Zn15SnSi8O32 in P1 by r2SCANh -> formation energy -2.24 eV per atom
monoclinic SnGe2O6 in C2/c by HSE06 hybrid DFT -> formation energy -1.64 eV per atom
orthorhombic CaSiSbP in I2_12_12_1 by r2SCAN meta-GGA -> formation energy -0.54 eV per atom
V64Al31SnC32 in P-6m2 by r2SCAN meta-GGA -> formation energy -0.58 eV per atom
La5IrPb2 in Pbam by r2SCAN+rVV10 -> formation energy -0.78 eV per atom
hexagonal Nb4Cu3 in P6/mmm by r2SCAN meta-GGA -> formation energy 0.02 eV per atom
Mg6PdIn3 in P21/m by r2SCAN+rVV10 -> formation energy -0.22 eV per atom
monoclinic Co12Al36Br in Cm, nonmagnetic calculation by r2SCAN meta-GGA -> formation energy -0.30 eV per atom
Zr36C18O12N in C2/m, no spin by r2SCAN meta-GGA -> formation energy -1.71 eV per atom
Ta2Mo2O11 in R-3m by r2SCAN+D4 -> formation energy -2.58 eV per atom
Th3P4-type La3Te4 by r2SCAN meta-GGA -> formation energy -1.86 eV per atom
tetragonal ZrTiIr in I4mm by r2SCAN meta-GGA -> formation energy -0.67 eV per atom
triclinic Gd7Ni8TiO16 in P-1 by HSE06 hybrid DFT -> formation energy -2.39 eV per atom
ScCoAl in Amm2 by r2SCAN meta-GGA -> formation energy -0.44 eV per atom
tetragonal Hf2TaGe2 in P4/mbm by r2SCAN meta-GGA -> formation energy -0.70 eV per atom
ZrNb3C4 in R-3m by r2SCAN meta-GGA -> formation energy -0.74 eV per atom
Sr2CoTeO6 in P21/c by HSE06 hybrid DFT -> formation energy -2.06 eV per atom
hexagonal Bi2Ge2Te5 in P-3m1 by r2SCAN+rVV10 -> formation energy -0.15 eV per atom [experiment: formation enthalpy -210 kJ/mol (powder, 298 K, EMF of concentration cells)]
tetragonal LiAlSe2 in I-42d by r2SCAN+rVV10 -> formation energy -1.25 eV per atom
orthorhombic Zr3Pd in Cmcm by r2SCAN meta-GGA -> formation energy -0.34 eV per atom
cubic PdAg7 in Fm-3m by r2SCAN+rVV10 -> formation energy -0.04 eV per atom
cubic Zr3Al3N in Fd-3m by r2SCAN meta-GGA -> formation energy -0.94 eV per atom
tetragonal Mn4Co5Ga in P4/mmm by r2SCAN meta-GGA -> formation energy -0.14 eV per atom
monoclinic Ba3TlN in C2/m by r2SCAN meta-GGA -> formation energy -0.59 eV per atom
orthorhombic BaRhSn4 in Cmcm by r2SCAN+rVV10 -> formation energy -0.55 eV per atom
cubic GdCu4Hg in F-43m by r2SCAN meta-GGA -> formation energy -0.22 eV per atom
Y4HfN4 in I4/m by r2SCAN meta-GGA -> formation energy -1.68 eV per atom
monoclinic Ag2CdSiTe2Se2 in C2 by HSE06+D3 -> formation energy -0.29 eV per atom
Y3Fe4GaO12 in I-42d by r2SCAN+U -> formation energy -2.65 eV per atom
Mg5Ti13O30 in Pm by r2SCAN meta-GGA -> formation energy -3.27 eV per atom
orthorhombic Y4HgS2 in Cmcm by DFT (PBEsol) -> formation energy -1.45 eV per atom
orthorhombic LiCa2Ge3 in Pnnm by r2SCAN meta-GGA -> formation energy -0.65 eV per atom